When NaCuH3 (space group I4/mmm) is calculated with DFT-r2SCAN, the atomic volume is 8 Å³/atom.
In experiments on CsSnF3 (P21/c), the volume is 22.72 Å³/atom (296 K, diffraction). When CsSnF3 (space group R3m) is calculated with DFT-r2SCAN, the atomic volume is 23 Å³/atom.
When Al₅Sb₂As₃ (space group #119) is calculated with DFT-r2SCAN, the atomic volume is 25 Å³/atom.
When MnNiCu₂O₆ (space group #146) is calculated with r2SCAN+U, the atomic volume is 9 Å³/atom.
Measurements on TlSbS2 (P-1) find a volume of 26.66 Å³/atom (diffraction). We ran vdW-DF-cx on TlSbS₂ (space group #166) and found that its atomic volume is 25 Å³/atom.
Experimentally, InLiS2 (Pna21) has a volume of 22.43 Å³/atom (diffraction). We ran HSE06+D3 on beta-NaFeO2-type InLiS₂ and found that its atomic volume is 22 Å³/atom.
In experiments on TaInO4 (P2/c), the volume is 11.98 Å³/atom (diffraction). When wolframite TaInO₄ (space group #13) is calculated with DFT-r2SCAN, the atomic volume is 12 Å³/atom.
Experiment gives ThO2 (Fm-3m) a volume of 14.63 Å³/atom (diffraction). We ran DFT-r2SCAN on fluorite ThO₂ and found that its atomic volume is 15 Å³/atom.
When MoWAs₂Te₂ (space group #186) (NM calculation) is calculated with r2SCAN+D4, the atomic volume is 22 Å³/atom.
We ran DFT-HSE06 on ZnThAs₂ (space group #156) and found that its atomic volume is 26 Å³/atom.
When BiCdNi₃S₂ (space group #166) is calculated with DFT-r2SCAN, the atomic volume is 17 Å³/atom.
We ran DFT-r2SCAN on Na2BeCl4 (space group Pna21) and found that its atomic volume is 24 Å³/atom.